[vdW-DF] Pd3Mg2Sb in P-3m1, +1.2% isotropic strain within the (0001) plane: density of states within about 0.2 eV of the Fermi level = 0.344 states/eV per atom, mean in-plane stress, positive in tension = 1.900 GPa
[HSE06] Cd3SnTe4 in I-42m: calculated band gap = 1.24 eV
[mBJ] 2-manganese tetraphosphide, +1% isotropic strain within the (010) plane: calculated smallest direct gap = 1.027 eV; vs expt.: unstrained MnP4 (monoclinic 8-layer (8L), C2/c): band gap = 0.28 eV (single crystal, thermal gap, twice the resistivity activation energy, resistivity vs temperature)
[LDA] In4SnSe7 in P-3m1: volume = 24.0 Å³ per atom
[SOGGA] Ga4MgAgLa in P4/mmm (remark: without LO-TO splitting): highest zone-center phonon = 241 cm⁻¹
[LAK] Cu3AsTe4 in P-43m, at 0.5 GPa: volume = 27.9 Å³ per atom
[PET-OMat-S (machine-learned potential)] MnCuGdGe2 in I-4m2: shear modulus (Hill average) = 50.27 GPa, Young's modulus (Hill average) = 126.5 GPa, elastic constant C11 = 141.0 GPa, elastic constant C12 = 54.76 GPa, elastic constant C13 = 61.63 GPa, elastic constant C33 = 147.9 GPa
[r²SCAN] CuAgSr2S4 in C2/m (remark: without LO-TO splitting): highest zone-center phonon = 310 cm⁻¹
[PET-OMat-S (machine-learned potential)] GaW2Si3 in P4mm: shear modulus (Hill average) = 129.5 GPa, Young's modulus (Hill average) = 317.8 GPa, elastic constant C11 = 297.6 GPa, elastic constant C12 = 170.4 GPa, elastic constant C13 = 111.8 GPa, elastic constant C33 = 361.8 GPa
[r²SCAN] Ir3Ru in I4/mmm: density of states within about 0.2 eV of the Fermi level = 0.898 states/eV per atom, mean Fermi velocity = 6.720 10⁵ m/s, Drude plasma energy (mean over directions) = 10.10 eV, Drude plasma energy (in the basal plane) = 10.20 eV, Drude plasma energy (along c) = 9.901 eV, resistivity times mean free path, ρλ (mean over directions) = 4.002 10⁻¹⁶ Ω m²
[r²SCAN] SrCaPd2Si2 in P4mm: resistivity from phonons at 300 K (in the basal plane) = 32.99 μΩ cm, resistivity from phonons at 300 K (along c) = 91.81 μΩ cm, electron-phonon coupling constant λ = 0.638, electrons' mean free path at 300 K = 3.997 nm
[LAK] AlB2-type zirconium diboride in P6/mmm, -0.8% [1-100] uniaxial strain: volume = 10.4 Å³ per atom; vs expt.: unstrained ZrB2 (P6/mmm): volume = 10.18 Å³/atom (diffraction)
[PBEsol] NiZnH3 in Pm-3m: lowest optical phonon at the zone centre (negative if imaginary) = -80.50 cm⁻¹
[optB86b-vdW] ordered CoPSe0.25S0.75 in R3, +2.4% biaxial strain parallel to (10-10), zero out-of-plane strain: calculated band gap = 0.87 eV
[mBEEF] Al3PAsSb in C2221: hole mass (harmonic mean over directions) = 0.348 m_e
[PET-OMAD-S (machine-learned potential)] NiTaSi4 in R-3m: volume = 14.6 Å³ per atom
[MACE-MPA-0 (machine-learned potential)] Sn2CdBeSbAs3 in Cm: bulk modulus = 53 GPa
[AM05] 4H-zinc sulfide, -2.4% [11-20] uniaxial strain: volume = 19.2 Å³ per atom; vs expt.: unstrained ZnS (4-layer polytype, P63mc): volume = 19.81 Å³/atom (diffraction)
[MACE-MPA-0 (machine-learned potential)] TaMo3N4 in P-3m1: shear modulus (Hill average) = 188.0 GPa, Young's modulus (Hill average) = 490.9 GPa, elastic constant C11 = 658.6 GPa, elastic constant C12 = 293.6 GPa, elastic constant C13 = 269.1 GPa, elastic constant C33 = 815.2 GPa
[PBEsol] ordered GaAlTe0.5S1.5Se in P1: volume = 24.3 Å³ per atom
[GFN1-xTB (tight binding)] wurtzite boron phosphide in P63mc, -0.8% [11-20] uniaxial strain: energy relative to the unstrained cell = 0.831 meV/atom, uniaxial stress, positive in tension = -2.800 GPa
[SG4] ZnMg5Te6 in P-31m, -2% [0001] uniaxial strain: lowest optical phonon at the zone centre (negative if imaginary) = 46.17 cm⁻¹
[BEEF-vdW] VNaOCl4 in C2: volume = 24.3 Å³ per atom
[MS2] ZnRhSr in P-6m2: density of states within about 0.2 eV of the Fermi level = 0.352 states/eV per atom, mean Fermi velocity = 6.893 10⁵ m/s